First-principles data

[GGA-PBE] MoS2, atomically thin sheet, uniaxial ε = +2% along the shortest lattice translation (remark: without LO-TO splitting): highest zone-center phonon = 455 cm⁻¹
[PET-OMat-S (machine-learned potential)] Bi2RuFeO6 (Pmm2) (remark: doubtful: it relaxed to a cell whose proportions differ from the given one's by over 8%; without LO-TO splitting): highest zone-center phonon = 685 cm⁻¹
[SevenNet-0 (machine-learned potential)] D022 NbAl3 (No. 139), +3.6% [001] uniaxial strain, lateral dimensions fixed (remark: without LO-TO splitting): highest zone-center phonon = 320 cm⁻¹
[rev-vdW-DF2] BiSbSe3 (No. 160) (remark: without LO-TO splitting): highest zone-center phonon = 189 cm⁻¹
[MACE-MPA-0 (machine-learned potential)] NbSiO4 (No. 65) (remark: without LO-TO splitting): highest zone-center phonon = 824 cm⁻¹
[PBE+D3(BJ)] WMoS2Se2 (No. 187), biaxially strained by +1.2% in the (0001) plane (remark: without LO-TO splitting): highest zone-center phonon = 449 cm⁻¹
[DFT-LDA] Cs2PbSnI6 (No. 26) (remark: without LO-TO splitting): highest zone-center phonon = 135 cm⁻¹
[GGA-PBEsol] ordered Sc0.75Al0.25N (No. 123) (remark: without LO-TO splitting): highest zone-center phonon = 739 cm⁻¹
[GFN1-xTB (tight binding)] Bi5SbSe6 (No. 156) (remark: without LO-TO splitting): highest zone-center phonon = 223 cm⁻¹
[SevenNet-0 (machine-learned potential)] half-Heusler ScNiBi, biaxially strained by -1.6% in the (001) plane (remark: without LO-TO splitting): highest zone-center phonon = 191 cm⁻¹
[rigid-ion Morse (force field)] cubic perovskite BaTiO3, biaxially strained by -1.6% in the (001) plane (remark: without LO-TO splitting): highest zone-center phonon = 663 cm⁻¹; vs experiment: unstrained BaTiO3 (P4mm): highest zone-centre phonon = 519 cm⁻¹ (polycrystal, Raman)
[GGA-PBE] InAsO4 (Cmcm) (remark: without LO-TO splitting): highest zone-center phonon = 804 cm⁻¹